DFT results

cubic perovskite SrFeO3 (Pm-3m) | HSE | net magnetic moment μ: 0.80 μB per atom [experiment: saturation moment per atom 0.7 μB (in a saturating field, 4 K, pulsed-field magnetization along [111])]
ordered In0.75Al0.25Te (Cmcm, orthorhombic) | r²SCAN | heat of formation: -0.43 eV/atom
wurtzite AlN (P63mc), (10-10) surface, 5.4 Å film | HSE06@PBE | E_vac − E_CBM: 2.83 eV [experiment: AlN (P63mc): electron affinity 1.9 eV]
ordered Si0.375Ge0.625 (P-43m, cubic) | GGA-PBEsol | atomic volume: 21.8 A^3/atom
Ga4AlP2As3 (R3m) | DFT-LDA | m_h* (harmonic average over directions): 0.155 m_0 | Hill shear modulus: 48.12 GPa | Hill-averaged Young's modulus: 120.4 GPa | elastic stiffness constant C11: 154.2 GPa | elastic stiffness constant C12: 49.37 GPa
Zr3Mo3Si2 (R32), Zn substituting for Si, under -2% of biaxial strain in the (0001) plane ({111} on the underlying cubic axes), 25% Zn | DFT-LDA | density of electronic states g(E) within roughly 0.4 eV on either side of the Fermi level: 0.979 states/eV per atom
GaAl2Sb3 (P3m1, trigonal) | HSE06@PBE | calculated energy band gap: 0.96 eV
Ga4Al3InO12 (R3, rhombohedral) | MACE-MPA-0 (machine-learned potential) | v_t (polycrystal): 4.083 km s⁻¹ | Θ_D (elastic): 632.8 K
Hf2Al3 (Fdd2, orthorhombic) | r²SCAN | atomic volume: 17.9 A^3/atom
ZnGeO2, sheet | GGA-PBE (remark: doubtful) | E_vac − E_CBM: 3.17 eV
Be3La2As4 (P-6m2) | GGA-PBEsol | atomic volume: 23.6 A^3/atom
silicon(IV) oxide (SiO2), (100)-oriented film, ≈8-Å-thick layer | GGA-PBE | calculated smallest direct gap: 4.577 eV
stannic sulfide (SnS2) (Fd-3m, cubic), (001)-oriented surface, t_film = 10.3 Å | GGA-PBEsol | E_vac − E_CBM: 5.13 eV [experiment: SnS2 (2H polytype, hexagonal layered, P-3m1): electron affinity 4.16 eV (single crystal, (001) face, 300 K, IPES and XPS secondary electron cut-off)]
ordered Hf0.5Zr0.5O2 (I41/a, tetragonal), (110)-oriented surface, t_film = 7.1 Å | GGA-PBE | E_vac − E_CBM: 2.17 eV
GeSb2Se4 (R3m) | rev-vdW-DF2 (remark: doubtful: the gap is so narrow that the bands may be inverted) | effective mass of electrons: 0.15 m_0
Hg3SeTe2 (P3m1, trigonal), substitutional bismuth impurity at the selenium site, 1/4 substitution | DFT-LDA | substitution energy: 1.07 eV
CsCl-type CsI (Pm-3m), neutral I vacancy, 32-atom cell | PBE+D3(BJ) | calculated maximum gap around the Fermi energy: 3.459 eV | calculated ε(lowest unoccupied) − ε(highest occupied): 0.000 eV [experiment: undoped CsI (Pm-3m): band gap 6.2 eV]
CoFe (P-6m2, hexagonal), (11-20)-oriented surface, t_film = 8.6 Å | GGA-PBEsol (remark: doubtful) | E_vac − E_F: 4.60 eV
δ-hafnium(III) nitride | GGA-PBE (remark: doubtful: it includes the strain energy of another functional's geometry) | heat of formation: -1.82 eV/atom [experiment: formation enthalpy -368.84 kJ/mol (298 K)]
GaAlN2 (P3m1), (11-20) surface, 9.4 Å film | GGA-PBEsol | E_vac − E_VBM: 5.87 eV
TiPtSi (F-43m), neutral Li interstitial, 24-atom cell | WC (remark: doubtful) | total spin magnetic moment of the cell: 0.343 μ_B | max. atomic spin moment m_s: 0.047 μ_B
ordered Ta0.5Nb0.5N (Pmm2, orthorhombic), neutral missing tantalum atom, pure-element reservoirs, 32-atom supercell | GGA-PBE | defect formation energy: 3.41 eV
ordered Ge0.5Si0.5O2 (C2221, orthorhombic) | GGA-PBEsol | calculated energy band gap: 4.39 eV
PtNi2 (Immm, orthorhombic), (001)-oriented surface, t_film = 7.7 Å | r²SCAN | net magnetic moment μ: 0.66 μB per atom
Nb2S3Se (P-6m2) | PBE+D3(BJ) (remark: doubtful) | density of electronic states g(E) within roughly 0.4 eV on either side of the Fermi level: 0.698 states/eV per atom
Ti3Co3GeSi2 (P31m, trigonal), substitutional aluminum impurity at the silicon site, 1/6 substitution | GGA-PBEsol | lattice parameter along the a axis: 5.988 angstrom | unit-cell parameter c: 3.755 angstrom | average distance from the dopant site to its 9 nearest neighbors: 2.540 angstrom | volume change per atom: 0.924 %
NASICON-type PbTi4P6O24, neutral missing titanium atom (site 2 of 2), periodic cell with 35 atoms | GGA-PBEsol | mean radial displacement of the defect's first coordination shell (positive outward): 0.266 angstrom | largest displacement of a host atom: 0.548 angstrom
spinel cadmium indium oxide (Fd-3m, cubic), neutral indium-on-cadmium antisite defect, pure-element reservoirs, 28-atom supercell | GGA-PBE (remark: doubtful: it includes the strain energy of another functional's geometry) | defect formation energy: -0.22 eV
Fe4AsP (P4mm), Zn substituting for As, 25% Zn | GGA-PBE (remark: not the ground state) | density of electronic states g(E) within roughly 0.4 eV on either side of the Fermi level: 0.962 states/eV per atom | spin polarization P close to the Fermi level: -59.12 % | total spin magnetic moment of the cell: 26.25 μ_B | max. atomic spin moment m_s: 2.166 μ_B
GeBi2Te4 (R3m, rhombohedral) | r2SCAN+rVV10 | m_h* (harmonic average over directions): 0.583 m_0
B27 titanium monosilicide, (100)-oriented surface, t_film = 9.7 Å | GGA-PBEsol | E_surf: 2.60 J/m2
Sr2Cu3O4Br2 (I4/mmm) | GGA-PBEsol | lattice parameter along the a axis: 5.446 angstrom | unit-cell parameter c: 13.29 angstrom [experiment: a = 5.489, c = 13.306 Å (diffraction)]